Within rVV10, IrAl<sub>3</sub> (No. 223) is found to have a formation energy of -0.6 eV/atom. Au<sub>3</sub>AlGa<sub>2</sub>O<sub>6</sub> (No. 12) (on the lattice of Ag3AlGa2O6) was studied in HISS, where its calculated band gap equals 2.0 eV. ScMo5 (Cmmm) was studied in rSCAN, where its density of states within about 0.2 eV of the Fermi level equals 0.558 states/eV per atom. Measurements on BiS2 (C2/m) find an optical gap of 1.1 eV (at an unstated temperature, by UV-Vis-NIR spectroscopy). Within hybrid DFT (HSE06), BiS<sub>2</sub> (No. 2) is found to have a calculated band gap of 1.7 eV. Within DFT-LDA, MgIrZn (Amm2) (remark: doubtful: it includes the strain energy of another functional's geometry) is found to have a formation energy of -0.3 eV/atom. ScZrBi (I4/mmm) was studied in r2SCAN+SOC, where its volume equals 24 Å³/atom. Within HSEsol, Hf2Zr2O (P-3m1) is found to have a density of states within about 0.2 eV of the Fermi level of 0.497 states/eV per atom. Within DFT (r2SCAN), MgLaAg<sub>2</sub> (No. 166) is found to have an elastic constant C13 of 44.59 GPa, an elastic constant C33 of 60.46 GPa, an elastic constant C44 of 24.34 GPa, a Poisson's ratio (Hill average) of 0.332, a longitudinal speed of sound in a polycrystal of 3.591 km/s and a transverse speed of sound in a polycrystal of 1.801 km/s. Within hybrid DFT (HSE06), RhPt5 (Cmmm) (+3% biaxial strain in the (010) plane) (remark: without LO-TO splitting) is found to have a highest zone-center phonon of 193 cm-1. Within MS-B86bl, Cd<sub>3</sub>Sn<sub>3</sub>Se<sub>2</sub>Te<sub>4</sub> (No. 12) is found to have a formation energy of -0.3 eV/atom. Within r2SCAN+rVV10, CdZn3S2Se2 (Amm2) is found to have a volume of 22 Å³/atom. Within TASK, NiTi (No. 11) (+2% uniaxial strain along [100]) is found to have a density of states within about 0.2 eV of the Fermi level of 0.541 states/eV per atom and a mean Fermi velocity of 3.186 10⁵ m/s. As<sub>2</sub>Te<sub>2</sub>Se (No. 71) was studied in MACE-MPA-0 (machine-learned potential) (remark: without LO-TO splitting), where its highest zone-center phonon equals 175 cm-1. AlNbO<sub>4</sub> (No. 13) (-1% biaxial strain in the (100) plane) was studied in DFT (r2SCAN), where its volume equals 10 Å³/atom. Within SCAN+rVV10, Sn<sub>2</sub>Ge<sub>2</sub>SSe<sub>3</sub> (No. 160) (remark: doubtful: it includes the strain energy of another functional's geometry) is found to have a formation energy of -0.3 eV/atom. Within PET-OMat-S (machine-learned potential), Ba<sub>2</sub>NiSbO<sub>6</sub> (No. 225) (remark: without LO-TO splitting) is found to have a highest zone-center phonon of 637 cm-1. Experiment gives VB2 (P6/mmm) a formation enthalpy of -203.67 kJ/mol (298 K). Within PET-OMat-S (machine-learned potential), AlB2-type VB<sub>2</sub> (No. 191) is found to have a formation energy of -0.7 eV/atom. InSbF6 (C2/m) was studied in hybrid DFT (HSE06), where its calculated band gap equals 4.3 eV. Cs<sub>2</sub>Ga<sub>2</sub>As<sub>2</sub>O (No. 12) was studied in PBE0, where its calculated band gap equals 2.4 eV. CdHgZn<sub>2</sub>Se<sub>4</sub> (No. 160) was studied in EV93, where its electron effective mass equals 0.09 m_e. Ta<sub>2</sub>Al (No. 139) was studied in DFT (PBEsol), where its volume equals 17 Å³/atom. Within PBEsol+SOC, LiNi<sub>2</sub>IO<sub>6</sub> (No. 146) is found to have a magnetic moment of 0.0 μB/atom. Y3LuGa2B2 (Cm) was studied in MACE-MPA-0 (machine-learned potential), where its shear modulus (Hill average) equals 41.83 GPa, its Young's modulus (Hill average) equals 103.7 GPa, its highest zone-centre vibration of the computed cell equals 366.2 cm⁻¹, its Poisson's ratio (Hill average) equals 0.240, its longitudinal speed of sound in a polycrystal equals 4.432 km/s and its transverse speed of sound in a polycrystal equals 2.592 km/s. Within GAM, omega-phase Zr is found to have a lowest optical phonon at the zone centre (negative if imaginary) of 86.68 cm⁻¹.